GLLB-SC predicts that rhombohedral AgNCO (R3m, #160) (lattice parameters set to NaNCO values) has a hole mass (harmonic mean over directions) of 1.147 m_e.
r2SCAN predicts that rhombohedral sodium azide (R-3m, #166) (+3% uniaxial strain parallel to [0001]) has a lattice constant a of 3.548 Å, a lattice constant c of 15.73 Å, a density of 1.888 g/cm³, a mean distance to the nearest neighbour of 1.511 Å, a shortest distance from Na to its first shell of neighbours of 2.505 Å and a longest distance from Na to its first shell of neighbours of 2.505 Å. Experiment gives unstrained NaN3 (CsCl2I type, R-3m) a = 3.637, c = 15.209 Å. Experiment gives unstrained NaN3 (R-3m) a density of 1.85 g/cm³ (298 K).
r2SCAN gives hexagonal WSi (P-6m2, #187) a volume of 15 Å³ per atom.
PBE gives rhombohedral Bi (R-3m) (remark: doubtful) a density of states within about 0.2 eV of the Fermi level of 0.075 states/eV per atom.
PBEsol gives tetragonal B3N2P (I-4m2, #119) a bulk modulus of 275 GPa.
PBEsol gives tetragonal Hg2STe (P-4m2, #115) a lowest optical phonon at the zone centre (negative if imaginary) of 16.81 cm⁻¹.
PBEsol predicts that antiperovskite Sc3AlC (lattice parameters set to Sc3PbC values) has a mean distance to the nearest neighbour of 2.442 Å and a mean distance from the Al site to its 12 nearest neighbours of 3.189 Å.
PET-OMAD-S (machine-learned potential) gives hexagonal WVC2 (P-6m2, #187) a bulk modulus of 276 GPa.
PBEsol gives fluorite-type cobalt disilicide (Fm-3m, #225) (P = 5 GPa) a lowest optical phonon at the zone centre (negative if imaginary) of 356.9 cm⁻¹, an electron-phonon coupling constant λ of 0.362 and an electrons' mean free path at 300 K of 11.56 nm.
PBEsol gives fluorite-type lanthanum dihydride (+2% equibiaxial strain in (001)) a volume of 15 Å³ per atom. In the lab, unstrained LaH2 (Fm-3m) shows a volume of 15.09 Å³/atom (diffraction).
PBEsol predicts that bcc niobium (P = 5 GPa) has a lattice constant a of 3.241 Å, a density of 9.060 g/cm³, a mean distance to the nearest neighbour of 2.807 Å, a shortest distance from Nb to its first shell of neighbours of 2.807 Å, a longest distance from Nb to its first shell of neighbours of 2.807 Å and a change in volume of -2.608 %. In experiments on Nb (bcc (A2), Im-3m) at ambient pressure, a = 3.295 Å. In experiments on Nb (cubic, Im-3m) at ambient pressure, the density is 8.55 g/cm³.
GW (G0W0@PBEsol) gives rock-salt strontium oxide (Fm-3m, #225) a calculated band gap of 4.9 eV. When SrO (Fm-3m) is measured, the band gap is 5.7 eV.